DFT results

We ran DFT-r2SCAN on titanium osmium sulfide (TiOsS) [No. 216] and found that its volume per atom is 16 Å3/atom.
When SrHgZn [P63/mmc] is calculated with DFT-r2SCAN, the volume per atom is 27 Å3/atom.
We ran DFT-r2SCAN on PbGaO(BO3) [No. 62] and found that its volume per atom is 12 Å3/atom. In the lab, it shows a volume of 12.14 Å³/atom (299 K, diffraction).
We ran DFT-r2SCAN on Li2Ni4GeSi [No. 123] and found that its volume per atom is 11 Å3/atom.
When AlB2-type calcium diboride is calculated with r2SCAN+rVV10, the volume per atom is 12 Å3/atom.
We ran DFT-r2SCAN on ZnNi2WO6 [R3] and found that its volume per atom is 10 Å3/atom.
We ran r2SCAN+rVV10 on Hg3Te2F2 [No. 199] and found that its volume per atom is 25 Å3/atom.
When potassium niobium rhenium selenide (KNb2ReSe6) [No. 174] is calculated with r2SCAN+rVV10, the volume per atom is 25 Å3/atom.
When lead thorium selenide (PbThSe) [No. 139] is calculated with DFT-r2SCAN, the volume per atom is 28 Å3/atom.
We ran DFT-r2SCAN on LiTmSn2 [P4/mmm] and found that its volume per atom is 23 Å3/atom.
When CuAlSn2P4 [I-42m] is calculated with r2SCAN+rVV10, the volume per atom is 22 Å3/atom.
We ran DFT-PBEsol on ScNb2B4C [No. 166] and found that its volume per atom is 10 Å3/atom.
When LiRuGa2 intermetallic [No. 123] is calculated with DFT-r2SCAN, the volume per atom is 14 Å3/atom. When LiRuGa2 (Fm-3m) is measured, the volume is 14.03 Å³/atom (diffraction).
When yttrium nickel phosphide (YNiP) [No. 109] is calculated with DFT-r2SCAN, the volume per atom is 17 Å3/atom.
We ran DFT-PBEsol on HfSiS [No. 129] and found that its volume per atom is 16 Å3/atom. When it is measured, the volume is 16.52 Å³/atom (diffraction).
We ran DFT-r2SCAN on CsGe3NbO9 [R32] and found that its volume per atom is 19 Å3/atom.
We ran r2SCAN+rVV10 on thorium monotelluride (ThTe) [No. 187] and found that its volume per atom is 32 Å3/atom. Experiment gives ThTe (Pm-3m) a volume of 28.27 Å³/atom (diffraction).
When calcium iron arsenide (CaFe2As2) [No. 139] is calculated with DFT-r2SCAN, the volume per atom is 19 Å3/atom.
When Sc2RhPd intermetallic [No. 225] is calculated with DFT-PBEsol, the volume per atom is 17 Å3/atom.
When Al2CF2 [P-3m1] is calculated with r2SCAN+D4, the volume per atom is 10 Å3/atom.
When PtCu3Be4 intermetallic [No. 229] is calculated with DFT-r2SCAN, the volume per atom is 10 Å3/atom.
We ran r2SCAN+U on sodium beryllium iron fluoride (Na2BeFeF6) [No. 71] and found that its volume per atom is 11 Å3/atom.
We ran r2SCAN+rVV10 on potassium thallium telluride (KTlTe3) [No. 9] and found that its volume per atom is 34 Å3/atom.
We ran DFT-r2SCAN on calcium zirconium oxide (CaZrO2) [No. 166] and found that its volume per atom is 13 Å3/atom.